First-principles data

Task: estimate the HISS result for Ca<sub>2</sub>Zn<sub>5</sub>O<sub>7</sub> in R3m, #160.
Answer: calculated band gap 3.2 eV

Q: What does r2SCAN+D3(BJ)+SOC give for Y3PdCu2 in P4/mmm?
A: The calculated band gap is 0.0 eV.

In experiments on PdIn (B2, Pm-3m), the band gap is 0 eV (a metal, no gap).
Q: What does HSE06 give for PdIn in Pnma, #62?
A: The calculated band gap is 0.0 eV.

Q: What does LDA give for Ti<sub>3</sub>Al<sub>5</sub> in P4/mmm, #123?
A: The calculated band gap is 0.0 eV.

Task: estimate the LDA result for TiRhAs in F-43m, #216 (+2% uniaxial strain along [111], other dimensions held).
Answer: calculated band gap 0.7 eV

Task: estimate the LDA result for Cs2MgI2Cl2 in I4/mmm (-0.75% uniaxial strain along [100]).
Answer: calculated band gap 3.2 eV

Experiment gives SiC (phase not stated) a band gap of 2.3 eV (298 K, one of two polymorphs).
Q: What does GFN1-xTB (tight binding) give for SiC (carborundum) in Imm2, #44?
A: The calculated band gap is 1.3 eV.

In experiments on CoGe (P213), the band gap is 0 eV (metallic, no gap).
Q: What does HISS give for B20 CoGe in P213?
A: The calculated band gap is 0.0 eV.

Q: What does HSE06 give for BaSrLaCa<sub>3</sub> in I4/mmm, #139?
A: The calculated band gap is 0.0 eV.

Task: estimate the evGW0@r2SCAN result for tetragonal barium dioxide in I4/mmm, #139 (-3% biaxial strain in the (110) plane).
Answer: calculated band gap 4.1 eV

Task: estimate the PBEsol0 result for TiMoSTe<sub>3</sub> in Cm, #8.
Answer: calculated band gap 0.9 eV

As measured, ZnGa2GeN4 (alloy, P63mc) has a band gap of 3.02 eV.
Task: estimate the DD-r2SCANH+SOC result for ZnGa<sub>2</sub>GeN<sub>4</sub> in I-42m, #121.
Answer: calculated band gap 3.4 eV

Task: estimate the MS2 result for Nb<sub>2</sub>MoPt in Fm-3m, #225.
Answer: calculated band gap 0.0 eV

Task: estimate the HSE06 result for In<sub>2</sub>Ga<sub>3</sub>NAs<sub>4</sub> in R3m, #160 (+2% biaxial strain in the (0001) plane).
Answer: calculated band gap 0.0 eV

Q: What does AM05 give for Cd<sub>2</sub>Zn<sub>3</sub>SeTe<sub>4</sub> in R3m, #160?
A: The calculated band gap is 0.5 eV.

Task: estimate the HSE06 result for Sr<sub>2</sub>CdSn<sub>3</sub> in Cm, #8.
Answer: calculated band gap 0.0 eV